crystal, symmetry, system, measured, method, remark, result
B1 niobium(IV) carbide, -, -, "formation enthalpy -140.6 kJ/mol (fcc, 298 K)", BEEF-vdW, -, formation energy per atom -0.52 eV atom⁻¹
MnSO4, Cmcm, -, volume 12.09 Å³/atom (diffraction), revTPSS, -, volume 12.3 Å3/atom
ceria (CeO2), Fm-3m, on the r2SCAN structure, "volume 13.18 Å³/atom (298 K, diffraction)", AFQMC, "in a supercell of 6 atoms, carried to the infinite crystal by the RPA", volume 13.1 Å3/atom
zincblende boron monophosphide, -, -, "zone-centre TO phonon 101.7 meV (zincblende, 300 K)", r2SCAN+D4, -, TO phonon wavenumber at the Brillouin zone centre 828 cm^-1
argyrodite-type Ag7AsS6, -, -, volume 20.52 Å³/atom (diffraction), rVV10, -, volume 21.5 Å3/atom
antifluorite dipotassium selenide, -, geometry optimized at the r²SCAN+rVV10 level, -, an optimally tuned hybrid with spin-orbit coupling, -, calculated direct band gap 4.57 eV
L12 trinickel silicide, -, -, -, r2SCAN0, -, bulk modulus 271 GPa
ErFeO3, Pnma, -, formation enthalpy -1397 kJ/mol (compiled experimental thermochemistry), r2SCAN+D3, -, formation energy per atom -2.89 eV atom⁻¹
yttrium iron garnet (Y3Fe5O12), Ia-3d, geometry optimized at the r²SCAN+U level, "refractive index 2.22 (single crystal, at 1153 nm)", HSE06, "on the structure from r²SCAN+U, of the electrons alone, at long wavelengths", optical index n 2.14; optical anisotropy Δn 0.000
PbFeO4B, Pnma, -, -, PBE+D3, D3 may have made this false, spin contribution to the Fe magnetic moment 3.44 Bohr magnetons
wulfenite (PbMoO4), I41/a, -, "highest zone-centre phonon 866 cm⁻¹ (powder, Raman)", rev-vdW-DF2, without LO-TO splitting, highest-frequency Γ mode without LO–TO splitting 855 cm^-1
Mg7Si4O16H2, C2, -, -, r2SCAN, "in the model cell's axes, which needn't be the real crystal's", elastic stiffness coefficient c11 267 GPa; elastic stiffness coefficient c12 67.3 GPa; elastic stiffness coefficient c13 89.3 GPa; elastic stiffness coefficient c33 292 GPa; elastic stiffness coefficient c44 93.0 GPa; elastic stiffness coefficient c66 87.9 GPa
gallium(III) chloride (GaCl3), C2/m, -, volume 29.31 Å³/atom (diffraction), vdW-DF2, -, volume 30.8 Å3/atom
CaTa2O6, Pnma, on the r2SCAN+D4 structure, -, r2SCAN, -, high-frequency relative permittivity 4.56
orthorhombic GeS, Pnma, -, "band gap 1.65 eV (orthorhombic, direct)", vdW-DF-cx, -, calculated energy gap 0.90 eV
Bi4Pb7Se13, C2/m, -, -, revTPSS, -, formation energy per atom -0.49 eV atom⁻¹